DFT results

When CrAu2O2 [P-3m1] ((0001)-plane biaxial strain: +1%) is calculated with CHGNet 0.3.0 (machine-learned potential), the mean atomic volume is 14.0 A^3/atom.

When N [C2/c] (-1% uniaxial strain along [001]) is calculated with rev-vdW-DF2 (remark: doubtful), the mean atomic volume is 21.1 A^3/atom.

We ran BEEF-vdW on PdYLiGe [F-43m] and found that its mean atomic volume is 17.6 A^3/atom.

We ran DFT (r2SCAN) on NiSiGe [Pmn21] and found that its mean atomic volume is 14.4 A^3/atom.

When Ga3BAs2Sb2 [Pmm2] is calculated with DFT (PBEsol), the mean atomic volume is 22.9 A^3/atom.

We ran DFT (PBEsol) on GeSi2 [P3m1] and found that its mean atomic volume is 20.8 A^3/atom.

We ran DFT (PBEsol) on Cd3PbSe2S2 [C2] and found that its mean atomic volume is 28.2 A^3/atom.

We ran DFT-LDA on CaGe2Si2 [P63/mmc] and found that its mean atomic volume is 19.4 A^3/atom.

When CuRuNb2 [Fm-3m] is calculated with PET-OMat-S (machine-learned potential), the mean atomic volume is 15.8 A^3/atom.

We ran DFT (r2SCAN) on Ga2AuAgZr8 [P422] and found that its mean atomic volume is 20.8 A^3/atom.

We ran hybrid DFT (HSE06) on In5N2AsSb2 [R3m] and found that its mean atomic volume is 25.0 A^3/atom.

Measurements on unstrained OsB2 (Pmmn) find a volume of 9.14 Å³/atom (diffraction). We ran rMS-RPBEl on orthorhombic OsB2 [Pmmn] ((001)-plane biaxial strain: +2%) and found that its mean atomic volume is 9.5 A^3/atom.